compound; symmetry; functional; remark; result; lab value
β-Li2SO4; P21/c; DFT (r2SCAN); without LO-TO splitting; top zone-centre optical mode 1203 1/cm; highest zone-centre phonon = 1194 cm⁻¹ (Raman)
monoclinic Pb2HgO2Br2; C2/m, No. 12; DD-r2SCANH with spin-orbit coupling; -; bandgap difference (lowest direct − fundamental, DD-r2SCANH) 0.32 eV; -